With PET-MAD-S 1.6 (machine-learned potential), we obtain for TiZr2O6 (Immm) (at 4 GPa) a volume per atom of 10 A^3/atom.

With PBE, we obtain for ZrVN₂ (Pmmm, #47) (+1.12% [001]/[010] shear strain) a computed energy band gap of 0.0 eV.

With r²SCAN, we obtain for CaAs₂O₆ (P-31m, #162) a bulk modulus of 135 GPa.

As measured, AlP (F-43m) has a band gap of 2.45 eV (300 K). Calculations on AlP (P6₃/mmc, #194) with HSE03 yield a computed energy band gap of 0.0 eV.

With SevenNet-l3i5 (machine-learned potential), we obtain for InGaCuO₄ (R3m, #160) (under uniaxial strain of +2% in the [0001] direction, other dimensions fixed) a strain energy per atom of 2.257 meV/atom and a uniaxial normal stress (compression negative) of 2.953 GPa.

Calculations on ordered Cd₀.₅Zn₀.₅S (R3m, #160) with PBE+D3(BJ) (remark: doubtful: it includes the strain energy of another functional's geometry) yield an energy relative to the ordered P-4m2 structure of 15.67 meV/atom.

With PET-OMat-S (machine-learned potential), we obtain for NbWGe2Si2 (Amm2) a wavenumber of the lowest-lying optical phonon at the Brillouin zone centre (negative if imaginary) of 133.9 1/cm.

With HSE06, we obtain for a sheet of MoSSe a computed Eg (direct) of 2.245 eV.

Calculations on Cu₂CoSnSe₄ (Fmm2, #42) with WC yield a net magnetization of 0.0 μ_B/atom.

With PBEsol, we obtain for ordered Na₀.₅Li₀.₅Br (P4/mmm, #123) a second-order elastic constant C33 of 50.38 GPa, a second-order elastic constant C44 of 12.40 GPa, a νH of 0.254, a longitudinal wave velocity of the polycrystalline aggregate of 3.620 km s⁻¹, a polycrystalline transverse sound velocity of 2.077 km s⁻¹ and a Debye temperature from elastic constants of 240.8 K.

With GW (G0W0@PBE), we obtain for YAlN2 (P4/mmm) (on the lattice of ScAlN2) a computed energy band gap of 0.7 eV.

Experiment gives HfO2 (phase not stated) at ambient pressure a smallest direct gap of 5.9 eV. Calculations on t-HfO₂ (at a pressure of 10 GPa) with HSE06@PBE yield a computed Eg (direct) of 6.572 eV.

Calculations on a sheet of Bi2Se3 with rev-vdW-DF2 yield a VBM depth below vacuum of 6.2 eV.

Calculations on ordered Na₀.₅Li₀.₅TaO₃ (R32, #155) with MACE-MPA-0 (machine-learned potential) yield a formation energy of -2.8 eV atom⁻¹.

Experiment gives Co (Fm-3m) a Young's modulus of 199.7 GPa (β (fcc), 298 K) and a C11 of 225 GPa (298 K). Experiment gives Co (hcp (A3), P63/mmc) a shear modulus of 79.92 GPa. Calculations on beta-Co with PBEsol yield a near-Fermi-level density of states (DOS, window half-width ≈ 0.2 eV) of 1.122 states/eV per atom, a mean carrier speed at the Fermi energy of 3.862 10⁵ m/s, a spin polarisation near the Fermi level of -73.22 %, a G_VRH of 119.0 GPa, a Hill-averaged Young's modulus of 306.8 GPa and a second-order elastic constant C11 of 337.8 GPa.

Calculations on SrLa3Ni2O8 (Amm2) with PBE+U yield a length of lattice vector a of 5.452 Å, a unit-cell parameter b of 5.437 Å and a c of 12.72 Å.

With r²SCAN, we obtain for ordered Na₀.₂₅Cs₀.₇₅H (Pmmm, #47) an electron effective mass of 0.49 m_e.

Calculations on W2MoReS8 (Pm) with PBE+D3(BJ) yield a ρ_calc of 7.097 g/cm3, a mean nearest-neighbor separation of 2.404 Å, a length of lattice vector a of 5.665 Å, a unit-cell parameter b of 3.176 Å, a c of 11.86 Å and a conventional unit cell angle β of 96.44 °.

With LDA, we obtain for MgSnO₂ (P4mm, #99) a directionally averaged hole effective mass (harmonic mean) of 1.608 m_e.

Calculations on NaScTe₂ (I4/mcm, #140) (constrained to the NaAlTe₂ lattice) with PBEsol (remark: doubtful) yield an electron effective mass of 0.98 m_e.

With SCAN, we obtain for Ga₂NP (P-4m2, #115) (uniaxial [100] strain of -3.6%) a strain energy per atom of 11.36 meV/atom and a uniaxial normal stress (compression negative) of -7.600 GPa.

Calculations on Ti₂Sb (I4/mmm, #139) with MACE-MPA-0 (machine-learned potential) yield a volume per atom of 19 A^3/atom.

With PBE+U, we obtain for K₃Mn₂SbO₆ (C2/m, #12) a net magnetization of 0.0 μ_B/atom.

Calculations on ordered Ba₀.₅Ca₀.₅NbO₃ (Fm-3m, #225) with WC yield a near-Fermi-level density of states (DOS, window half-width ≈ 0.2 eV) of 0.251 states/eV per atom.